band alignment (HSE06, as a correction to r²SCAN) predicts that a (001)-oriented Sr2CaWO6 surface (No. 14) (against: GaN) (remark: from the mean of two faces 1.3 eV apart; about 0.9 eV less on a face of like energy) has a HSE06 barrier min(Φe, Φh) for injection from GaN at the most stable surface of -0.23 eV.
an estimate of Ce³⁺'s light (PBEsol ΔSCF and a learned potential's force constants) gives Li4Ca3Si2N6 (C2/c) a predicted Stokes shift ΔS of the Ce³⁺ activator of 0.20 eV and an estimated FWHM of each of the two Ce³⁺ emission bands at 300 K of 196 meV.
r²SCAN predicts that Ti39N41 (No. 164) has a volume per atom of 9.5 Å³ per atom.
As measured, CuInS2 (I-42d) has a band gap of 1.5 eV (optical absorption and thermoreflectance). DD-r²SCANH with spin-orbit coupling predicts that chalcopyrite copper indium sulfide has a theoretical band gap of 1.10 eV.
HSE predicts that GeTa2O6 (No. 15) has a theoretical band gap of 3.46 eV.
HSE predicts that Al3H6B2C3P5O20 (No. 4) has a net magnetization of 0.00 Bohr magnetons per atom.
r²SCAN+rVV10 predicts that BiAl(BO3)2 (C2) has a density of 4.81 g/cc, an energy relative to competing phases of 54 meV atom⁻¹ and a cohesive energy of the solid of 6.09 eV atom⁻¹.
r²SCAN predicts that Sc3Re2Si3 (No. 63) (remark: the magnetic order is undecided) has a net magnetization of 0.07 Bohr magnetons per atom.